Computed values

Q: What does rev-vdW-DF2 give for InB₇N₈ in Amm2, orthorhombic?
A: The a-axis lattice constant is 2.595 angstrom, the lattice parameter b is 13.15 angstrom, the lattice parameter c is 9.367 angstrom, the volumetric mass density is 3.143 g cm⁻³, the mean NN distance is 1.481 angstrom and the shortest N–X distance (X in the first shell) is 1.350 angstrom.

Q: What does PBEsol give for PbSiS3 in R3c (+1% uniaxial strain along [0001])?
A: The a-axis lattice constant is 6.583 angstrom, the lattice parameter c is 21.47 angstrom, the volumetric mass density is 4.098 g cm⁻³, the mean NN distance is 2.216 angstrom, the shortest S–X distance (X in the first shell) is 2.047 angstrom and the longest S–neighbour distance in the first coordination sphere is 2.047 angstrom.

Q: What does PBEsol give for Ga2Al2AsSb3 in R3m?
A: The ΔHf is -0.16 eV per atom.

Q: What does PW91 give for GaAlS3 in C2/m (on the lattice of GaAlSe3)?
A: The computed lowest direct bandgap is 0.259 eV.

Q: What does RPBE give for PtNi3Ge4 in Pm (remark: doubtful: it includes the strain energy of another functional's geometry)?
A: The ΔHf is -0.29 eV per atom.

Task: estimate the r2SCAN+D3(BJ) result for HfSn3S8 in P-4m2 (at 4.5 GPa).
Answer: V/N 20.8 A^3/atom

Q: What does WC give for CSi₇ in Cm, monoclinic (+1.5% biaxial strain in the (001) plane)?
A: The computed energy gap is 0.00 eV.

Task: estimate the PET-MAD-S 1.6 (machine-learned potential) result for a nanosheet of PbTe.
Answer: lowest optical-branch frequency at the BZ center (negative for an imaginary mode) 24.51 cm^-1

Q: What does HSE03 give for Ta2O5 in Cmmm?
A: The computed lowest direct bandgap is 4.001 eV.
Experiment gives Ta2O5 (Amm2) a band gap of 4.0 eV (powder, diffuse reflectance).

Q: What does rev-vdW-DF2 give for ScGe₂SbTe₅ in P3m1, trigonal (+1% biaxial strain in the (10-10) plane, other dimensions held)?
A: The average electron effective mass is 0.22 m_e.

Q: What does PBE give for Lu₂GaAlO₆ in Cm, monoclinic (remark: doubtful)?
A: The orientationally averaged effective hole mass (harmonic average) is 1.199 m_e.

Q: What does PBE give for MoHfP₂ in P3̄m1, trigonal?
A: The density of states within about 0.2 eV of the Fermi energy is 0.412 states/eV per atom.

Task: estimate the LDA+SOC result for YPt₂InP in P4/nmm, tetragonal (at 15 GPa).
Answer: density of states within about 0.2 eV of the Fermi energy 0.491 states/eV per atom

Q: What does PBEsol give for Si₃Ge₂Sn in P3m1, trigonal?
A: The lowest optical-branch frequency at the BZ center (negative for an imaginary mode) is 51.64 cm^-1.

Q: What does PBE give for Al₄MgZnO₈ in F4̄3m, cubic?
A: The average electron effective mass is 0.35 m_e.

Task: estimate the PBE result for FeCo₇ in Cmm2, orthorhombic (+1% uniaxial strain along [010]).
Answer: net magnetic moment μ 1.71 Bohr magnetons per atom